Within LAK, WTeMo2O12 [Cm] (remark: doubtful) is found to have a harmonic average of the effective mass of holes over crystal directions of 1.576 m₀. Within revPBE, the (001) surface of KH [Fm-3m] (22.4 Å film) is found to have a VBM depth below vacuum of 3.7 eV. Within r2SCAN+D3(BJ), V_Pt^× (site 2 of 3) in Pt3TeSe5 [P3m1, No. 156] (36-atom supercell) is found to have an average displacement of first-nearest-neighbor atoms away from the defect site of 0.092 angstrom and a largest displacement of a host atom of 0.324 angstrom. Within PBE+rVV10L, SnZrN2Cl2 [Pmm2, No. 25] is found to have a calculated band-gap energy of 1.5 eV. CaZnCr4S8 [F-43m] was studied in PET-OMat-S (machine-learned potential), where its formation energy per atom equals -0.9 eV/atom. Within HSEsol, a (100) slab of indium gallium sulfide InGaS2 [Pmn21, No. 31] (3.8 Å thick film) is found to have a VBM depth below vacuum of 6.2 eV. SrAgAu4 intermetallic [Cmmm, No. 65] was studied in PBEsol, where its atomic volume equals 21 Å3/atom. Within HSE06@PBE, N_O (next to 3 Sn and 1 Zn) in magnesium zinc tin oxide MgZnSn4O10 [Amm2, No. 38] (5% N substitution) (remark: doubtful: differences from other cells or methods may come from unequal k-meshes, smearings or other settings) is found to have a maximum spin magnetic moment on a single atom of 0.268 Bohr magnetons. Within TPSS, a (11-20) slab of Zn3MgS2Se2 [P3m1, No. 156] (9.8 Å thick film) is found to have a VBM depth below vacuum of 5.9 eV. Measurements on NbRh (P4/mmm) find a volume of 15.38 Å³/atom (diffraction). NbRh [P4/mmm] was studied in PBEsol, where its atomic volume equals 15 Å3/atom. Experimentally, bulk In0.5Ga0.5P (alloy) has a band gap of 1.99 eV (13 K, direct). A (11-20) slab of indium gallium phosphide InGaP2 [P3m1, No. 156] (4.0 Å thick film) was studied in PBEsol+D3, where its calculated band-gap energy equals 1.9 eV. As measured, TiO2 (rutile, P42/mnm) has a mean surface energy of 2.2 J/m² (anhydrous surface). Within PBE, a (100) slab of rutile (TiO2) (4.6 Å thick film) is found to have a surface energy of 0.6 J/m^2. Within MACE-MPA-0 (machine-learned potential), a (100) slab of gallium aluminum arsenide GaAl2As3 [I-4m2, No. 119] (8.0 Å thick film) is found to have a surface energy of 0.6 J/m^2. Within rigid-ion Morse (force field), SnTiSrBaO6 [Pmm2, No. 25] (remark: doubtful: the cell and its end members may not have kept one structure) is found to have a mixing energy relative to Ba2TiSnO6 and Sr2TiSnO6 in the P4mm structure of 1.851 meV atom⁻¹. InPN2O [Cm] was studied in revPBE, where its average electron effective mass equals 0.38 m₀. rock-salt BaTe [Fm-3m] was studied in PBE+D3(BJ), where its calculated width of the largest electronic gap close to EF equals 1.587 eV and its calculated E_gap (HOMO-LUMO) equals 1.587 eV.